Simulation summary

With HSEsol, we obtain for cubic GaV4S8 (space group F-43m) a spin moment of V of 1.59 μB. When GaV4S8 (rhombohedral lacunar spinel, R3m) is measured, the ordered moment is 0.22 μB (for V, 1.5 K, powder neutron diffraction).

Calculations on L21 Ru2VGe with DFT (PBEsol) yield a spin moment of V of 0.85 μB.

Calculations on V6O13 (space group C2/m) with r2SCANh yield a spin moment of V of 0.79 μB and a spin moment of O of 0.20 μB.

With HSEsol, we obtain for orthorhombic Sr2(VO)3(SeO3)5 (space group Pnma) a spin moment of V of 0.69 μB.

With DFT (PBEsol), we obtain for cubic VO a spin moment of V of 1.52 μB.

Calculations on tetragonal VMoO5 (space group P4/n) with HSE06+D3 (remark: D3 may have made this false) yield a spin moment of V of 0.66 μB. In experiments on it, the ordered moment is 0.41 μB (for V, 2 K, neutron powder diffraction).

Calculations on C15 ZrV2 (space group Fd-3m) with r2SCAN meta-GGA yield a spin moment of V of 1.26 μB.

Calculations on A15 V3Sn with r2SCAN+D4 yield a spin moment of V of 1.47 μB.

Calculations on hexagonal VCo3 (space group P63/mmc) with BEEF-vdW yield a spin moment of V of 0.84 μB and a spin moment of Co of 1.02 μB.

With PBE0, we obtain for CdI2-type VCl2 (space group P-3m1) a spin moment of V of 2.49 μB.

Calculations on calcite-type VBO3 (space group R-3c) with AM05 yield a spin moment of V of 1.56 μB.

Calculations on Magnéli phase V5O9 with HSE06+D3 yield a spin moment of V of 1.50 μB.

Calculations on orthorhombic VOCl (space group Pmmn) with LAK yield a spin moment of V of 1.52 μB. When it is measured, the ordered moment is 1.48 μB (orthorhombic, for V, 4 K).

With vdW-DF3-opt2, we obtain for cubic Ru2VSi (space group Fm-3m) a spin moment of V of 0.78 μB.

With PBEsol with its own U and V, we obtain for lacunar spinel AlV4S8 (space group F-43m) (at the r²SCAN equilibrium geometry) a spin moment of V of 1.78 μB.

Calculations on A15 V3Si (space group Pm-3n) with rVV10 yield a spin moment of V of 0.00 μB.